Computed values

Within PBE, tetragonal NaMgAs (P4/nmm) (-0.75% uniaxial strain along [001]) is found to have a unit cell dimension a of 4.427 Å, a length of lattice vector c of 7.121 Å, a density ρ of 2.908 g/cm³, an avg. NN distance rNN of 2.790 Å, a shortest Na nearest-neighbour distance of 2.968 Å and a longest Na bond length in the first coordination shell of 3.668 Å. Experimentally, unstrained NaMgAs (P4/nmm) has a = 4.422, c = 7.138 Å (diffraction).

cubic Ba₄Bi₃ (I4̄3d) (+0.75% biaxial strain in the (111) plane) was studied in r2SCAN, where its unit cell dimension a equals 10.70 Å, its density ρ equals 6.384 g/cm³, its avg. NN distance rNN equals 3.572 Å, its shortest Ba nearest-neighbour distance equals 3.571 Å, its longest Ba bond length in the first coordination shell equals 4.106 Å and its out-of-plane strain normal to (111) equals -0.717 %. In the lab, unstrained Ba4Bi3 (I-43d) shows a = 10.55 Å (diffraction).

Within PBEsol, rock salt titanium(IV) carbide (Fm3̄m) (+1% biaxial strain in the (111) plane) is found to have a unit cell dimension a of 4.314 Å, a density ρ of 4.953 g/cm³, an avg. NN distance rNN of 2.157 Å, a shortest Ti nearest-neighbour distance of 2.157 Å, a longest Ti bond length in the first coordination shell of 2.157 Å and an out-of-plane strain normal to (111) of -0.630 %. When unstrained TiC (Fm-3m) is measured, a = 4.32 Å. When unstrained TiC (fcc, Fm-3m) is measured, the density is 4.93 g/cm³.

Within PBE+D3(BJ), AlVAs2I2 (Amm2) (+1.5% uniaxial strain along [100]) is found to have a unit cell dimension a of 12.37 Å, a cell length b of 3.835 Å, a length of lattice vector c of 6.442 Å, a density ρ of 5.232 g/cm³, an avg. NN distance rNN of 2.677 Å and a shortest Al nearest-neighbour distance of 2.547 Å.